DFT results

| Formula | Symmetry | System | Functional | Remark | Result | experiment |
|---|---|---|---|---|---|---|
| orthorhombic B4N3P | Amm2, #38 | - | DFT (PBEsol) | doubtful: the gap is so narrow that the bands may be inverted | hole effective mass mh* harmonically averaged over directions 0.250 m₀ | - |
| cubic Sc4As3P | Pm-3m, #221 | - | rev-vdW-DF2 | - | atomic volume 19.8 Å3/atom | - |
| tetragonal HfTiMoPd | P4mm, #99 | - | LDA+SOC | - | near-Fermi-level density of states (DOS, window half-width ≈ 0.2 eV) 0.681 states/eV per atom; average Fermi velocity 3.487 10⁵ m/s | - |
| tetragonal In4BiSe3 | I4/mmm, #139 | - | r2SCAN meta-GGA | - | computed band gap 0.00 eV | - |
| trigonal In3Se2S | P3m1, #156 | - | DFT-LDA | doubtful: the gap is so narrow that the bands may be inverted | hole effective mass mh* harmonically averaged over directions 0.101 m₀ | - |
| trigonal Sr3FeBi2O9 | P-3m1, #164 | - | SevenNet-0 (machine-learned potential) | without LO-TO splitting | highest Γ-point phonon frequency 620 1/cm | - |
| tetragonal Cs2InCl5 | P4/mmm, #123 | under uniaxial strain of +1% in the [100] direction, other dimensions fixed | DFT-LDA | doubtful: the pseudopotential, basis or grid may have caused an error | me* 1.02 m₀ | - |
| tetragonal BaCuTeF | P4/nmm, #129 | - | DFT-LDA | - | hole effective mass mh* harmonically averaged over directions 0.469 m₀ | - |
| tetragonal Ti5Cu4Al | P4/mmm, #123 | constrained to the Ti5Ru4Al lattice | r2SCAN+rVV10 | - | near-Fermi-level density of states (DOS, window half-width ≈ 0.2 eV) 0.644 states/eV per atom; electron spin polarization in an energy window around EF -7.04 %; largest single-site spin moment (m_max) 0.665 μB | - |
| tetragonal NaCaIrH6 | P4/nmm, #129 | ε_biax = +1.6% in the (001) plane, all other strains zero | CHGNet 0.3.0 (machine-learned potential) | - | energy relative to the unstrained structure 1.471 meV per atom; direction-averaged in-plane stress σip (positive for tension) 1.268 GPa | - |
| VCd3 | Pm-3m | -1.5% uniaxial strain along [110], other dimensions held | DFT (PBEsol) | not the ground state; doubtful: the cells may be in different spin or electronic states, so their differences needn't come from the stated change | near-Fermi-level density of states (DOS, window half-width ≈ 0.2 eV) 0.661 states/eV per atom; average Fermi velocity 2.960 10⁵ m/s; largest single-site spin moment (m_max) 0.000 μB; energy relative to the unstrained structure -10.67 meV per atom; uniaxial stress (tension positive) -0.055 GPa | - |
| orthorhombic TaP | Cmcm, #63 | -2% equibiaxial strain in (001) | DFT (PBEsol) | - | computed band gap 0.00 eV | unstrained TaP (I41md): band gap 0 eV (metallic, no gap) |